compound	space group	case	functional	remark	result	lab value
Cs2TaOBrCl4	I4mm	-	WC	-	cell volume per atom 28.5 A^3/atom	-
Ga1 In1 S1 Te1	Pm, #6	+2% equibiaxial strain in (001)	HSE06	-	computed direct gap E$_g$,dir 1.824 eV	-
Pt2 Sr1 Ti1	Cmmm, #65	-	r2SCAN	-	cell volume per atom 19.7 A^3/atom	-
KIrS2	R3m	+1.5% uniaxial strain along [0001]	r2SCAN	-	computed band gap 1.49 eV	-
Cu1 Pt8	I4/mmm, #139	-	r2SCAN	-	ΔH$_f$ -0.06 eV per atom	-
As1 Ba3 Cl3	Pm$\bar{3}$m, #221	-	LDA	-	effective mass of electrons 0.33 m_e	-
Cd1 O6 Pb1 Te1	P312, #149	in the unit cell of CdSnTeO$_6$	r2SCAN	without LO-TO splitting	maximum zone-center phonon frequency (no LO-TO splitting) 698 cm-1	-
Ge1 Nb1 Rh1	F$\bar{4}$3m, #216	+0.5% [110] uniaxial strain	r2SCAN	-	cell volume per atom 17.5 A^3/atom	-
La1 Mg1 N1 O1	P4/mmm, #123	-	vdW-DF3-opt1	-	Hill-averaged shear modulus G$_H$ 72.47 GPa; Hill Young's modulus E$_H$ 182.4 GPa; C$_{11}$ 190.2 GPa; C$_{12}$ 69.82 GPa; C$_{13}$ 86.21 GPa; C$_{33}$ 299.0 GPa	-
F4 Sb1 Tl1	C2, #5	-	SevenNet-l3i5 (machine-learned potential)	doubtful: it relaxed to a cell whose proportions differ from the given one's by over 8%	softest optical mode frequency at q = 0 (negative if unstable) 39.35 cm-1	-
As1 Li2 Ni4 P3	Amm2, #38	-	r2SCAN	-	ΔH$_f$ -0.58 eV per atom	-
GaAlAs2	P3m1	+1.5% biaxial strain in the (0001) plane, other dimensions held	r²SCAN+D3(BJ)	-	energy difference ΔE with respect to the unstrained lattice 5.964 meV/atom; average in-plane stress (tensile positive) 2.719 GPa	-
InGa2Al3Sb6	P3m1	at 1 GPa	HSE06	-	computed direct gap E$_g$,dir 0.843 eV	-
Cd1 S4 Te1 Zn4	R3m, #160	-	PBEsol	-	softest optical mode frequency at q = 0 (negative if unstable) 32.86 cm-1	-
Cd1 Li1 Na1 O2	P3m1, #156	(11$\bar{2}$0) plane strained biaxially by +3%, remaining dimensions unchanged	r2SCAN	-	computed direct gap E$_g$,dir 1.331 eV	-
LaAuAl	P-62m	-	r2SCAN	-	room-temperature resistivity 68.6 μΩ·cm	-
As3 Ge2 Sn1	Cm, #8	-	r²SCAN+rVV10	doubtful: it includes the strain energy of another functional's geometry	ΔH$_f$ -0.05 eV per atom	-
Fe1 Pt1	Amm2, #38	-	PBEsol+SOC	-	electronic density of states near the Fermi level (within about 0.2 eV) 0.868 states/eV per atom; largest on-site spin moment 2.920 μB; max. abs. orbital moment on a single atom 0.093 μB	Fe1 Pt1 (P4/mmm): ordered moment 2.8 μB (for Fe)
Ba1 Cl6 Na2 Sn1	R3, #146	in the unit cell of Na$_2$SrSnCl$_6$	LDA	-	computed direct gap E$_g$,dir 3.519 eV	-
F1 Ge1 N1 Sn1 Sr6	F$\bar{4}$3m, #216	in the unit cell of Sr$_6$SnPbNF	PBEsol	-	softest optical mode frequency at q = 0 (negative if unstable) -36.53 cm-1	-
CaF2-type NiSi$_2$	-	+1.5% equibiaxial strain in (110)	GFN1-xTB (tight binding)	-	energy difference ΔE with respect to the unstrained lattice 1.840 meV/atom; average in-plane stress (tensile positive) 1.184 GPa	-
Mg1 Sr1 Zn3	I$\bar{4}$m2, #119	-	BEEF-vdW	-	cell volume per atom 23.0 A^3/atom	-
YGe3	Cmcm	+1% uniaxial strain along [010]	PBEsol	-	electronic density of states near the Fermi level (within about 0.2 eV) 0.306 states/eV per atom; energy difference ΔE with respect to the unstrained lattice 0.761 meV/atom; uniaxial tensile stress (negative in compression) 1.219 GPa	-
In2 S2 Se1	Immm, #71	-	revM06	-	computed direct gap E$_g$,dir 3.013 eV	-
Cd1 Pb3 Se1 Te3	Amm2, #38	-	r²SCAN+SOC	-	cell volume per atom 33.6 A^3/atom	-
As1 Ga3 P2	I$\bar{4}$m2, #119	-	HSE06	-	computed direct gap E$_g$,dir 2.214 eV	-
Cu2 Ga1 In1 O4	P2/m, #10	-	PBEsol	-	effective mass of electrons 0.47 m_e	-
MgCd2WO6	R3	at 10 GPa	r2SCAN	-	cell volume per atom 10.9 A^3/atom	-
O1 Pb2 S1 Sr6	Fm$\bar{3}$m, #225	-	SOGGA11	-	ΔH$_f$ -1.18 eV per atom	-
Mg3HgTe4	P-43m	+3% uniaxial strain along [001]	PET-OMat-S (machine-learned potential)	-	cell volume per atom 35.3 A^3/atom	-
Ge1 N1 Zn3	Pm$\bar{3}$m, #221	-	r2SCAN	-	mass density 6.654 g/cm^3; mean nearest-neighbor separation 2.237 angstrom; unit cell dimension a 4.132 angstrom; mean bond length between the Zn site and its 2 nearest neighbours 2.066 angstrom	-
Cd2 Hg1 Mg1 Se4	I$\bar{4}$2m, #121	-2.4% equibiaxial strain in (001)	OFR2	-	cell volume per atom 27.3 A^3/atom	-